Calculated properties

compound	symmetry	system	functional	remark	result	observed
CdMnSeTe	R-3m	-	PET-OMat-S (machine-learned potential)	doubtful: it relaxed to a cell whose proportions differ from the given one's by over 8%	E_form -0.30 eV per atom	-
SnGeSi4	Imm2	+1.5% (001) biaxial strain	HSE06@PBE	-	computed electronic band gap 0.67 eV	-
TiNbSi4	Amm2	-3% [001] uniaxial strain	PBEsol	-	maximum distance from Ti to its first-shell neighbors 2.725 Å; ⟨ε⊥⟩ 0.675 %	-
IrPt2Ni5Si8	Pm	-2.4% (001) biaxial strain	PET-MAD-S 1.6 (machine-learned potential)	-	mean atomic volume 12.6 Å^3/atom	-
Fe2CoAu	P4/mmm	-3% (110) biaxial strain	PBE	-	net magnetization 1.78 μB per atom	-
MgZn5O6	P3m1	+1.5% (10-10) biaxial strain	rigid-ion Morse (force field)	-	mean atomic volume 11.8 Å^3/atom	-
AlBP2	R3m	-	PBE	without LO-TO splitting	highest Γ-point phonon frequency 697 cm⁻¹	-
CuMnP2O7	P21	-	PBE+U	-	mean atomic volume 13.1 Å^3/atom	-
Li2MgMn3O8	R-3m	-	LAK	-	largest single-site spin moment (m_max) 2.976 μB	Li2MgMn3O8 (cation-ordered cubic spinel, P4332): ordered moment = 3 μB (powder, for Mn, 1.8 K, SQUID magnetisation isotherm up to 7 T)
lead zirconate titanate 50/50	P4mm	-	AM05	-	relative energy E_rel (reference: I4mm structure) -9.36 meV/atom	-
Ni3Cu3Sn2	Pm	+1.5% (001) biaxial strain	optB88-vdW	-	DOS near EF (about ±0.2 eV) 0.529 states/eV per atom	-
Ga3Al3AsP5	P1	-	GFN1-xTB (tight binding)	-	lowest zone-centre optic mode frequency (negative when imaginary) 85.26 cm⁻¹	-